DFT results

Formula & Symmetry & System & Functional & Cell volume per atom [Å^3/atom] & measured \\
\hline
Ni4Pt & R-3m & -1% (0001) biaxial strain & PBE & 12.0 & - \\
cubic BaCl2 & Fm-3m & - & PET-MAD-S 1.6 (machine-learned potential) & 32.9 & volume = 32.95 Å³/atom (diffraction) \\
ScInO2Se & P2/m & at 20 GPa & PBEsol & 14.1 & - \\
Ti3V3C4Si2 & P3m1 & - & AM05 & 11.0 & - \\
Li3CrP2O8 & C2/m & - & PBE+U & 9.9 & - \\
O4RuTa & Pmn21 & - & PBEsol & 11.1 & - \\
MoS3TeW & P3m1 & -3% (0001) biaxial strain & PBE+D3(BJ) & 17.9 & - \\
LaOCl & P4/nmm & - & SCAN & 19.5 & volume = 19.46 Å³/atom (diffraction) \\
moschelite (HgI) & - & - & r2SCAN+D3(BJ) & 35.9 & volume = 35.39 Å³/atom (diffraction) \\
LaLuAl2O6 & Pmma & Pmma order with 67% unlike pairs & SevenNet-0+D3(BJ) (machine-learned potential) & 10.4 & - \\
Al2Ga2N3P & Cm & under uniaxial strain of +3.6% in the [010] direction & PBE & 13.7 & - \\
GeMg2O6Sn & R3 & external pressure of 2 GPa & SevenNet-0 (machine-learned potential) & 10.8 & - \\
chalcopyrite CuGaSe2 & - & external pressure of 4 GPa & r2SCAN & 20.7 & CuGaSe2 (I-42d) at ambient pressure: volume = 21.76 Å³/atom (293 K, diffraction) \\
AuO6ScZr2 & Pmm2 & - & PBEsol & 14.0 & - \\
SiTa & P63/mmc & external pressure of 1.5 GPa & PBE & 20.7 & - \\
δ-NTi & - & - & r2SCAN+D3(BJ)-ATM & 9.4 & volume = 9.49 Å³/atom (diffraction) \\
SeTeW & P-6m2 & - & PBE+D3(BJ) & 21.8 & - \\
NiAs-type CrTe & P63/mmc & - & r2SCAN & 23.8 & volume = 21.31 Å³/atom (diffraction) \\
CdO2Sn & Cmc21 & - & rVV10 & 15.9 & - \\
BaSi2 & Pnma & - & PET-MAD-S 1.6 (machine-learned potential) & 29.4 & volume = 29.03 Å³/atom (diffraction) \\
InLiO & C2/m & - & PBEsol & 16.2 & - \\
SnGeSi10 & Cm & -2.4% biaxial strain in the (010) plane & MACE-MPA-0 (machine-learned potential) & 21.1 & - \\
NiPSc & F-43m & - & LDA & 14.4 & - \\
AlB4P5 & Cm & - & PET-OMat-S (machine-learned potential) & 13.3 & - \\